Computed values

We ran r2SCAN+rVV10 on Ag4ClO4V (I-4) and found that its magnetic moment is 0.00 Bohr magnetons per atom. We ran r2SCAN+rVV10 with independent particles and HSE06's gap on orthorhombic Sb2Se3 (Pnma) (gap: HSE06, wavelength: 589, thickness: 500) and found that its high-frequency dielectric constant ε_∞ in the independent-particle approximation is 15.16. Experimentally, Sb2Se3 (Pnma) has an electronic permittivity of 15.1 (Sb2S3 type, single crystal, along c, 90 K, infrared reflectivity). We ran r2SCAN+rVV10 on S3SnZr (Pnma) and found that its relative Sn(s) contribution to the VB-edge states is 20 %. We ran r2SCAN+D4 on nitrosyl iodide (NOI) (Pnma) and found that its heat of formation is 0.17 eV per atom. We ran r2SCAN+rVV10 on cadmium polonide (CdPo) (F-43m) and found that its shear modulus G is 11 GPa and its Young's modulus of elasticity is 30 GPa. When Ca(IO3)2 (C2/c) is calculated with r²SCAN, the cell volume per atom is 16.4 A^3/atom. When Ca(IO3)2 (P21/c) is measured, the volume is 15.66 Å³/atom (diffraction). When thallium gallium telluride (TlGaTe2) (I4/mcm) is calculated with PBE, the cell volume per atom is 32.4 A^3/atom. In the lab, TlGaTe2 (I4/mcm) shows a volume of 30.48 Å³/atom (diffraction). We ran r²SCAN on As2CoFeNa (P4/nmm) and found that its largest local moment is 2.86 Bohr magnetons, its J_s is 0.04 T, its absolute spin polarisation at the Fermi level is 25 % and its energy of the lowest non-ferromagnetic order relative to the ferromagnetic state is -314 meV per magnetic atom.